Calculated properties

At the DFT (r2SCAN) level, the (001) face of rubidium diuranate (Rb2U2O7) (space group P2_1/c, no. 14) (outermost layer half a plane of O, subsurface O and O) shows an out-of-plane displacement of outer oxygen atoms (positive away from the slab centre) of -0.53 Å.

At the r2SCAN+rVV10 level, the (201) face of La2Pd2Bi (space group P4/mbm, no. 127) (outermost layer Pd, subsurface La) shows an electron work function of 3.30 eV.

At the r2SCAN+U+rVV10 level, FeH10C8O12 (space group P-1) shows an average volume per atom of 9.0 Å³ per atom. Experimentally, it has a volume of 9.52 Å³/atom (298 K, diffraction).

According to DD-RSH-CAM, a vacant Te site in antifluorite potassium telluride (remark: further charges may be stable) has a (+/2+) double donor level above the valence band of 1.79 eV, a (+/2+) double donor level below the conduction band of 2.45 eV, a (0/+) donor level above the valence band of 2.96 eV and a (0/+) donor level below the conduction band of 1.27 eV.

According to DFT (r2SCAN), the (011) face of Sc2ZrN (space group Immm, no. 71) (outermost layer half a plane of Zr, subsurface Sc) has an electron work function of 3.27 eV.

At the r2SCAN with HSE06 band edges level, Cd replacing Ag in silver nitrate (AgNO3) (space group R3c, no. 161) (remark: further charges may be stable) shows a number of unpaired electrons in the +1 charge state of 0.00 and a number of unpaired electrons in the 0 charge state of 1.

According to DD-RSH-CAM, interstitial Rb in RbYO2 (space group R-3m) (remark: further charges may be stable) has a (0/+) donor level above the valence band of 6.39 eV and a (0/+) donor level below the conduction band of 0.42 eV.

At the DFT (r2SCAN) level, the (0001) surface of Sc3S2 (space group R-3m) (ending in Sc over S, Sc and S) shows an electron work function of 3.97 eV.

According to r2SCAN+rVV10 with HSE06 band edges, antisite Ag on the Nb sublattice in Ag3NbSe2S2 (space group Cmm2, no. 35) (in the growth environment that most promotes this defect) (remark: further charges may be stable) has an E_f(q = +1, EF = E_VBM) of 2.11 eV, an E_f(q = 0, EF = E_VBM) of 2.42 eV, an E_f(q = -1, EF = E_VBM) of 3.38 eV, an E_f(q = -2, EF = E_VBM) of 5.15 eV, an E_f(q = -3, EF = E_VBM) of 7.01 eV and an E_f(q = -4, EF = E_VBM) of 9.82 eV.

According to DFT (r2SCAN), the (010) surface of LiNdTi2O6 (space group Pmc21) (ending in 2 O over O and Li) has a surface energy σ of 1.19 J/m2.

According to DFT (r2SCAN), interstitial H in ZrSiO4 (space group I41/amd) has a metastable (0/+) donor level above the valence band of 5.03 eV and a metastable (−/0) acceptor level above the valence band of 2.67 eV.

According to r2SCAN+rVV10, the (11-20) face of C2H5CuINS (space group P31c, no. 159) (outermost layer H, subsurface 2 H, from the bulk band edges) has a VBM depth below vacuum of 4.13 eV.

According to r2SCAN+rVV10, Ca2LaIr (space group Amm2) has a bulk interlayer spacing of 8.02 Å and a minimum interlayer atom–atom distance of 3.96 Å.

According to hybrid DFT (HSE06), a defect pair of a substitutional B impurity and a substitutional S impurity in diamond (carbon) has an association energy (energy released on pairing) for (B_C–S_C)[+] from B_C[−] + S_C[2+] of 3.02 eV, an association energy (energy released on pairing) for (B_C–S_C)[0] from B_C[−] + S_C[+] of 1.69 eV and an association energy (energy released on pairing) for (B_C–S_C)[−] from B_C[−] + S_C[0] of 0.65 eV.

At the r2SCAN+U level, the (001) face of serrabrancaite (MnPO4·H2O) (outermost layer half a plane of Mn, subsurface O, from the bulk band edges) shows an electron affinity χ of 5.31 eV.

At the hybrid DFT (HSE06) level, the (112) surface of AgBiCr2O8 (space group I-4) (ending in O over O, O and O, from the bulk band edges) shows a VBM depth below vacuum of 8.00 eV.